1. HfSi2S6 in #162: DFT-LDA electron effective mass m* 0.50 m_e
2. 2H-TaS2 in #194: rev-vdW-DF2 atomic volume 19.2 A^3/atom [lab value: volume = 19.18 Å³/atom (diffraction)]
3. ZrTa2Mo6 in #162: DFT-LDA density of states within about 0.2 eV of the Fermi energy 0.630 states/eV per atom
4. FrTl2NbS4 in I-42m, +0.8% uniaxial strain along [110]: PET-MAD-S 1.6+D3(BJ) (machine-learned potential) strain-induced change in total energy -0.778 meV per atom, uniaxial stress (+ tensile, − compressive) -0.385 GPa
5. YAlWO6 in P312: DFT-LDA calculated E_gap 2.99 eV
6. NaH in Fm-3m: DFT-LDA Hill-averaged shear modulus GH 23.07 GPa, Young's modulus E in the Hill approximation 54.19 GPa, elastic tensor component C11 56.03 GPa, elastic tensor component C12 13.59 GPa, elastic tensor component C44 24.40 GPa
7. In2O3 in #194: BLYP (remark: without LO-TO splitting) highest Γ-point phonon frequency 549 cm⁻¹ [lab value: In2O3 (cubic bixbyite, Ia-3): highest zone-centre phonon = 636.2 cm⁻¹ (single crystal, 10 K, Raman spectroscopy)]
8. Nb3MoS8 in #160, biaxially strained by +3% in the (0001) plane, cell otherwise fixed: r2SCAN+D3(BJ) density of states within about 0.4 eV of the Fermi energy 0.656 states/eV per atom, strain-induced change in total energy 26.76 meV per atom, mean in-plane normal stress in the tension-positive convention 7.022 GPa